FeSi2 (Cmce)
functional: r²SCANh
energy of formation: -0.2 eV per atom
lab value: formation enthalpy = -0.28 eV/atom (β-lebeauite, 298 K)

bismuth telluroiodide (#156)
functional: PBE
energy of formation: -0.4 eV per atom
lab value: formation enthalpy = -82.58 kJ/mol (298 K, EMF data of Aliev and Babanly 2008)

B2 ruthenium aluminide (#221)
functional: HSE06+D3
energy of formation: -0.9 eV per atom
lab value: formation enthalpy = -120 kJ/mol

titanium tin carbide MAX phase
functional: LDA
energy of formation: -0.8 eV per atom

half-Heusler TiPtSn
functional: r2SCAN
energy of formation: -0.9 eV per atom

AlB2-type magnesium diboride
functional: PBE+D3
energy of formation: -0.2 eV per atom
lab value: formation enthalpy = -55.66 kJ/mol (calorimetry)

RuGa2 (Fddd)
functional: r²SCAN-L
energy of formation: -0.4 eV per atom
lab value: formation enthalpy = -123 kJ/mol (give or take 0.017, by direct synthesis calorimetry)

potassium telluride (#225)
functional: SCAN
energy of formation: -1.2 eV per atom

hexagonal rhenium diboride
functional: r²SCAN, corrected for spin-orbit coupling
energy of formation: -0.4 eV per atom

Cr1 O6 Sc3 (#148)
functional: PBE
energy of formation: -3.2 eV per atom

tetravanadium heptoxide (#2)
functional: revPBE+D3
energy of formation: -2.2 eV per atom
lab value: formation enthalpy = -2657 kJ/mol (298 K)

monoclinic WO3 (P21/c)
functional: r²SCAN+D3
remark: D3 may have made this false
energy of formation: -2.3 eV per atom
lab value: formation enthalpy = -201.45 kcal/mol, or -2.1839 eV/atom (298 K, yellow form)

tetragonal iron telluride
functional: MS2
energy of formation: -0.1 eV per atom

full-Heusler Cu2MnIn
functional: r²SCAN+D3
energy of formation: -0.1 eV per atom

orthorhombic calcium bromide
functional: rVV10
energy of formation: -2.1 eV per atom
lab value: formation enthalpy = -683 kJ/mol (CaCl2 type)

molybdite (molybdenum trioxide)
functional: optB88-vdW
energy of formation: -2.1 eV per atom
lab value: formation enthalpy = -180.3 kcal/mol (orthorhombic MoO3 type, 298 K)

CuSO4 (Pnma)
functional: BEEF-vdW, with its ensemble's spread
energy of formation: -1.0 eV per atom
lab value: formation enthalpy = -771.4 kJ/mol (298 K)

orthorhombic arsenic pentoxide
functional: MACE-MPA-0 (a learned potential that was trained on PBE), at its own relaxed structure and not DFT's
energy of formation: -1.0 eV per atom
lab value: formation enthalpy = -924.9 kJ/mol (orthorhombic, 298.15 K)

β-strontium cyanamide
functional: vdW-DF2
energy of formation: -1.0 eV per atom
lab value: SrCN2 (phase not stated): formation enthalpy = -72.5 kcal/mol, or -0.786 eV/atom (298 K)

β-silver iodide (#186)
functional: B3LYP
energy of formation: -0.5 eV per atom
lab value: formation enthalpy = -62 kJ/mol (at 298 K, from a thermochemical table)

Ce15B8N25 (R-3c)
functional: BLYP
energy of formation: -1.4 eV per atom

cubic perovskite thallium manganese chloride
functional: PBE+D3
remark: D3 may have made this false
energy of formation: -1.3 eV per atom

almandine (Fe3Al2Si3O12)
functional: r²SCAN0
energy of formation: -2.8 eV per atom
lab value: formation enthalpy = -5261.3 kJ/mol (almandine, 298 K)

skutterudite iridium triantimonide
functional: RPBE
energy of formation: -0.3 eV per atom
lab value: formation enthalpy = -182 kJ/mol (powder, high-temperature direct synthesis calorimetry)

tellurium tetrachloride (#15)
functional: HSE06
remark: it relaxed far from the starting structure
energy of formation: -0.6 eV per atom
lab value: formation enthalpy = -326.35 kJ/mol (298.15 K)

zinc bromide (#142)
functional: BLYP
remark: it relaxed far from the starting structure
energy of formation: -1.0 eV per atom
lab value: formation enthalpy = -328 kJ/mol (298 K)

mullite-type BiMn2O5
functional: HSE06
energy of formation: -1.6 eV per atom

elpasolite cesium silver indium chloride
functional: PBE+D3
energy of formation: -1.5 eV per atom

rock-salt calcium telluride (#225)
functional: rVV10
energy of formation: -1.7 eV per atom
lab value: formation enthalpy = -63 kcal/mol

Ba2 O11 Te2 V2 (#11)
functional: r²SCAN+rVV10
energy of formation: -2.4 eV per atom

BN (F-43m)
functional: PBEsol
energy of formation: -1.3 eV per atom
lab value: formation enthalpy = -1.383 eV/atom (cubic (c-BN), 298 K, fluorine combustion calorimetry)

rock-salt niobium carbide (#225)
functional: OFR2
energy of formation: -0.7 eV per atom
lab value: formation enthalpy = -138.1 kJ/mol (cubic, 298 K)